Simulation summary

rock-salt ZrC [Fm-3m]
functional: GGA-PBEsol
bulk modulus: 237 GPa
experimental value: bulk modulus = 227.9 GPa (NaCl type)

Zn2SnGeN4 [I-4, tetragonal]
functional: HSE06
bulk modulus: 168 GPa

Nb5Mo [Cmmm, orthorhombic]
functional: HSE06
bulk modulus: 191 GPa

B2NP [R3m, rhombohedral]
functional: PET-OMat-S (machine-learned potential)
bulk modulus: 215 GPa

Hg4SSeTe2 [P-42m]
functional: Stillinger-Weber (force field)
bulk modulus: 49 GPa

Gd3TiO [P-4m2]
functional: r²SCAN
remark: doubtful
bulk modulus: 71 GPa

IrRhP2S2 [P21, monoclinic]
functional: GGA-PBEsol
bulk modulus: 199 GPa

Cd3Zn4Te7 [R3m]
functional: PET-OMat-S (machine-learned potential)
bulk modulus: 37 GPa

LiZn2AlSe4 [I-42m]
functional: HISS
bulk modulus: 55 GPa

WC-type molybdenum mononitride [P-6m2, hexagonal]
functional: GGA-PBEsol
bulk modulus: 379 GPa
experimental value: MoN (P63mc): bulk modulus = 345 GPa (powder, synchrotron X-ray diffraction in a diamond anvil cell)

InGaSe2 [R3m]
functional: rVV10
bulk modulus: 29 GPa

RhPtGe [F-43m]
functional: GGA-PBEsol
bulk modulus: 211 GPa